First-principles data

Li2InGaO4 (C2/m) by DFT-r2SCAN => calculated density 5.490 g cm⁻³, mean nearest-neighbor separation 2.041 Å, a-axis length 9.899 Å, lattice parameter b 3.021 Å, c-axis lattice parameter 5.364 Å, β (conventional cell) 98.30 deg
CdV2O6 (Fm-3m), 5 GPa by DFT-PBE => mean atomic volume 11 Å3/atom [experimental value: CdV2O6 (C2/m) at ambient pressure: volume 12.01 Å³/atom (diffraction)]
Nb2Mo4IrPt (Pm) by PW91 => formation energy per atom -0.2 eV/atom
Y2GeSiO7 (C2/m) by DFT-PBEsol => a-axis length 10.68 Å, lattice parameter b 9.044 Å, c-axis lattice parameter 6.914 Å, calculated density 4.376 g cm⁻³, mean nearest-neighbor separation 1.788 Å, β (conventional cell) 117.4 deg
WMo2N3 (P63/mmc) by DFT-PBEsol => mean atomic volume 10 Å3/atom
NbWO5 (I4mm) by DFT-PBEsol => DOS within ~0.2 eV of EF 0.272 states/eV per atom
LiIn2Sn (Fm-3m) by rev-vdW-DF2 (remark: without LO-TO splitting) => highest-frequency Γ mode without LO–TO splitting 165 cm⁻¹
Pt2NiCu9 (P4/mmm) by LAK (remark: doubtful: it includes the strain energy of another functional's geometry) => formation energy per atom -0.1 eV/atom
InVO4 (Cmmm) by MACE-MPA-0 (machine-learned potential) => mean atomic volume 12 Å3/atom [experimental value: InVO4 (Cmcm): volume 13.53 Å³/atom (diffraction)]
HfSnS2Se2, two-dimensional crystal by DFT (LDA) => E_vac − EF 6.2 eV
Ta2WMo2C5 (P3m1), (0001) plane strained biaxially by +3% by TPSS => DOS within ~0.2 eV of EF 0.418 states/eV per atom
ordered AlP0.5Sb0.5 (P3m1), [11-20] axis strained by -1.5%, remaining dimensions unchanged by DFT-r2SCAN => mean nearest-neighbor separation 2.445 Å, distance from antimony to the closest atom in its first coordination shell 2.579 Å, d_max from Sb to its first coordination shell 2.657 Å